Computed values

compound & space group & system & theory & result & expt. \\
\hline
ZrSi3CGe3 & R3m & - & PET-OMat-S (machine-learned potential) & mean atomic volume 19 A^3/atom & - \\
Ga2Al5P2As5 & R3m & -4.5% uniaxial strain along [1-100] & PBE & directional harmonic mean hole mass ⟨1/m$_h$*⟩⁻¹ 0.204 m₀; elastic strain energy 16.32 meV/atom; uniaxial normal stress (compression negative) -4.975 GPa & - \\
GeSb2Se4 & - & sheet & MS2 & calculated minimum vertical band gap 0.431 eV & - \\
zinc-blende InSb & - & - & WC & mean atomic volume 35 A^3/atom & volume 33.98 Å³/atom (diffraction) \\
WSi & P$\bar{6}$m2 & - & PBEsol & Debye temperature from elastic wave velocities 425.0 K & - \\
V$_2$WMoS$_8$ & P$\bar{6}$m2 & - & rev-vdW-DF2 & E$_{form}$ -1.0 eV per atom & - \\
Tm3NiB4 & Immm & - & PBE & mean atomic volume 15 A^3/atom & - \\
Y2InGaSe6 & P-3m1 & - & PBE & E$_{form}$ -0.9 eV per atom & - \\
cubic Mg$_2$Ge & - & - & PBE & bulk modulus B 50 GPa & bulk modulus 54.6 GPa (Voigt average from measured stiffnesses) \\
rhombohedral HfNbO4 & R-3m & - & PBE & mean atomic volume 11 A^3/atom & - \\
SiGe & Pmma & - & PBEsol & mean atomic volume 21 A^3/atom & - \\
NaBiOTe & P4/nmm & - & PBE+D4 & mean atomic volume 23 A^3/atom & - \\